DFT results

compound	symmetry	case	functional	remark	result	experiment
α-CF4	-	-	rVV10	without LO-TO splitting	maximum zone-center phonon frequency (no LO-TO splitting) 1207 cm⁻¹	-
GaAlSb2	R3m, rhombohedral	-	PET-OMAD-S (machine-learned potential)	-	arithmetic mean of the Voigt and Reuss shear moduli 25.48 GPa; E_Hill 64.65 GPa; elastic stiffness constant C11 87.77 GPa; elastic stiffness constant C12 30.30 GPa; elastic stiffness constant C13 22.25 GPa; elastic stiffness constant C33 93.72 GPa	-
CaPdAlSi2	I-4m2, tetragonal	+3.6% biaxial strain in the (100) plane	r2SCAN meta-GGA	without LO-TO splitting	maximum zone-center phonon frequency (no LO-TO splitting) 381 cm⁻¹	-
Ir2In2B	Immm	at 1.5 GPa	HSE12	-	volume 15.6 Å³ per atom	-
SrCaSc4O8	F-43m, cubic	+2.25% biaxial strain in the (110) plane	r2SCAN meta-GGA	-	lowest Γ-point phonon frequency excluding acoustic modes (imaginary reported as negative) 146.9 cm⁻¹	-
Mo2NbSi2	P4/mbm, tetragonal	-	r²SCAN+SOC	-	E_form -0.37 eV atom⁻¹	-
InB3P2As2	Cm	-	DFT (PBEsol)	-	mean B-site bond distance (CN = 4) 2.079 Å	-
CaZn	Cmcm, orthorhombic	-	r2SCAN meta-GGA	-	lattice parameter along the a axis 4.201 Å; lattice constant b 11.19 Å; c lattice constant 4.448 Å; theoretical density 3.352 g/cm³; mean nearest-neighbour distance 2.853 Å	a = 4.202, b = 11.61, c = 4.442 Å (quoted from ICSD entry 58944, on the paper's own axes), density 3.23 g/cm³ (CrB type, X-ray density, X-ray diffraction)